First-principles data

In2GaAl2N5 in R3m; DFT-PBEsol; calculated widest gap near the Fermi level: 0.715 eV; calculated gap between filled and empty levels: 0.715 eV
anatase TiO2 in I41/amd, (100) surface, 5.7 Å film; Buckingham (force field); surface energy: 1.6 J/m²; vs experimental value: TiO2 (anatase, I41/amd): mean surface energy 0.74 J/m² (anhydrous surface)
Ga3Al2As4Sb in Cm, No. 8, Ge-for-Ga substitution (Ge_Ga) (site 3 of 3), 1 in 9; DFT-PBEsol (remark: doubtful); substitution energy: 1.0 eV
ilmenite-type NaNbO3, neutral Nb vacancy (V_Nb), 40-atom cell, from the pure elements; PET-OMat-S+D3(BJ) (machine-learned potential); formation energy: 16.2 eV
clausthalite (PbSe), (0 0 1)-oriented surface, 6.2 Å film; DFT-r2SCAN; electron affinity: 2.9 eV; vs experimental value: PbSe (Fm-3m): electron affinity 4.2 eV
InGaAs2 in P3m1, Ge substituting for As (next to 3 Ga and 1 In), 1 in 18; DFT-PBE; lattice constant a: 4.210 Å; lattice constant c: 6.966 Å; mean distance from the doped site to its 4 nearest neighbours: 2.540 Å; change in volume per atom: 0.016 %
Li2TaNbO6 in R3, neutral Ta vacancy, 40-atom cell; DFT-r2SCAN; net spin moment of the cell: 5 μB; largest spin moment on one atom: 0.857 μB
ordered SnS0.5Se0.5 in Pmc2_1, No. 26, 2D sheet, 3 layers; DFT (LDA); calculated band gap: 0.7 eV
LaScO3 in C2/m; DFT-PBEsol; mean distance from Sc to its 5 nearest neighbours: 2.071 Å
TaW in Cmmm; DFT (LDA); density of states within about 0.2 eV of the Fermi level: 0.739 states/eV per atom; mean Fermi velocity: 6.415 10⁵ m/s
Au3Ag in R-3m, neutral Ag vacancy, 32-atom cell, Au-rich; DFT-r2SCAN; formation energy: 0.6 eV
GaBBi2 in P3m1, No. 156, neutral Ga self-interstitial (Ga_i), 36-atom cell; DFT-PBEsol; density of states within about 0.4 eV of the Fermi level: 0.287 states/eV per atom
Mn2GaAlSn2 in P4mm; DFT-r2SCAN; lattice constant a: 4.232 Å; lattice constant c: 6.228 Å
CuAl4(0 0 1) in C2/m, No. 12, 5.9 Å film; DFT-PBE; mean distance to the nearest neighbour: 2.658 Å; distance between the film's outermost nuclei: 4.578 Å; shortest distance between two atoms: 2.599 Å
RbAgC2N2 in R-3, No. 148; revPBE; formation energy: -0.1 eV per atom
In3Te4 in R-3m, No. 166; PBE+D3(BJ); lattice constant a: 4.285 Å; lattice constant c: 39.91 Å; vs experimental value: a = 4.27, c = 40.9 Å (hR7)
SiO2(0 1 0) in Cc, No. 9, 13.2 Å film; SevenNet-l3i5 (machine-learned potential); surface energy: 1.7 J/m²; vs experimental value: SiO2 (amorphous): mean surface energy 0.26 J/m² (siloxane (Si-O-Si) surface)
Ge2As2Te5 in P-3m1, Sb substituting for Te (next to 6 Ge), 1 in 20; rev-vdW-DF2 (remark: doubtful); lattice constant c: 16.61 Å
In2ScGa3N6 in Cm, No. 8; MACE-MPA-0 (machine-learned potential); formation energy: -0.5 eV per atom
3R-MoSe2 in R3m, sheet, 3 layers; DFT (LDA); hole mass (harmonic mean over directions): 0.943 m_e
NaCl-type NaBr(1 1 0), 6.3 Å film; DFT-PBEsol; electron affinity: 2.3 eV; vs experimental value: NaBr (Fm-3m): electron affinity 0.4 eV (experimental parameter quoted from the review by Poole et al.)
CoAgCu2 in P3m1, No. 156, Fe-for-Co substitution (Fe_Co), 25% Fe; DFT-r2SCAN; density of states within about 0.4 eV of the Fermi level: 0.467 states/eV per atom; spin polarisation near the Fermi level: -44.14 %; net spin moment of the cell: 8.969 μB; largest spin moment on one atom: 3.175 μB
AgBiPCl in R3m, No. 160, 2D sheet, 1 layer; PBEsol+D3; formation energy: 0.0 eV per atom
Mg2Cd4SSe5 in P3m1, No. 156; PET-OMAD-S (machine-learned potential); shear modulus (Hill average): 13.59 GPa; Young's modulus (Hill average): 37.39 GPa; elastic constant C11: 69.28 GPa; elastic constant C12: 43.94 GPa; elastic constant C13: 36.79 GPa; elastic constant C33: 77.04 GPa